InMoO3 (R3c); r2SCAN+U; average volume per atom: 12.5 A^3/atom
O5V2Zr (P21/c); r2SCAN+U; average volume per atom: 10.8 A^3/atom
Nb8V3N12 (R-3m); r2SCAN meta-GGA; average volume per atom: 10.4 A^3/atom
Ge2Se4Ta (C2/m); r2SCAN+rVV10; average volume per atom: 22.8 A^3/atom
AlP3O6F6 (R-3c); r2SCAN+rVV10; average volume per atom: 15.7 A^3/atom
CO20Si9 (I-4); PBE0; average volume per atom: 14.0 A^3/atom
Tc4Os3Al (C2/m), no spin; r2SCAN meta-GGA; average volume per atom: 14.1 A^3/atom
B2Li2Se5 (C2/c); r2SCAN meta-GGA; average volume per atom: 18.6 A^3/atom [measured: volume = 18.25 Å³/atom (diffraction)]
Ir2NiO5 (Cm); r2SCAN+U; average volume per atom: 10.3 A^3/atom
Cu5Se3 (P-3m1); r2SCAN+rVV10; average volume per atom: 17.1 A^3/atom
V5Rh3 (P-4m2); r2SCAN meta-GGA; average volume per atom: 13.4 A^3/atom
BaHf5Sn3 (P-6m2); r2SCAN meta-GGA; average volume per atom: 26.5 A^3/atom
BiO4Tl (Fdd2); r2SCAN meta-GGA; average volume per atom: 14.2 A^3/atom
Ge3N4Y2 (Pma2); r2SCAN meta-GGA; average volume per atom: 15.0 A^3/atom
NbSe (Pmc21); r2SCAN+rVV10; average volume per atom: 19.7 A^3/atom
ZnGa2O2 (Pbca); r2SCAN meta-GGA; average volume per atom: 16.3 A^3/atom
CaGaH2Sc (I4mm); r2SCAN meta-GGA; average volume per atom: 14.9 A^3/atom
CTi2 (Fd-3m); r2SCAN meta-GGA; average volume per atom: 13.3 A^3/atom
Ni5O24Sr15 (Pmmm); r2SCAN meta-GGA; average volume per atom: 14.0 A^3/atom
F6FeMo (P-3m1); r2SCAN+U; average volume per atom: 16.0 A^3/atom
ZnO (Cmcm); r2SCAN meta-GGA; average volume per atom: 10.4 A^3/atom [measured: ZnO (P63mc): volume = 11.90 Å³/atom (293 K, diffraction)]
B2Re (P63/mmc); r2SCAN meta-GGA; average volume per atom: 9.1 A^3/atom
BaO7Ti3 (R-3m); r2SCAN+U; average volume per atom: 11.7 A^3/atom
FeO6Sb2Sc (Immm); r2SCAN+U+rVV10; average volume per atom: 14.4 A^3/atom
CIn3 (P-3m1); r2SCAN meta-GGA; average volume per atom: 21.9 A^3/atom
Ca4HfSi4O14·5H2O (P1); r2SCAN+rVV10; average volume per atom: 10.0 A^3/atom
BiNdO6Pt (P-31c), spin polarization neglected; r2SCAN+rVV10; average volume per atom: 14.1 A^3/atom
Al3Ni2Si (P4/nmm); r2SCAN meta-GGA; average volume per atom: 14.4 A^3/atom
ordered Bi2Te0.5S2.5 (Pnma); r2SCAN+rVV10; average volume per atom: 27.2 A^3/atom
AlCrFeScTe6 (P21/c); r2SCAN+rVV10; average volume per atom: 30.1 A^3/atom
Ag3Sb3Sc2 (Cmcm); r2SCAN+rVV10; average volume per atom: 22.3 A^3/atom
AsPt2Si (P21/m); r2SCAN meta-GGA; average volume per atom: 17.1 A^3/atom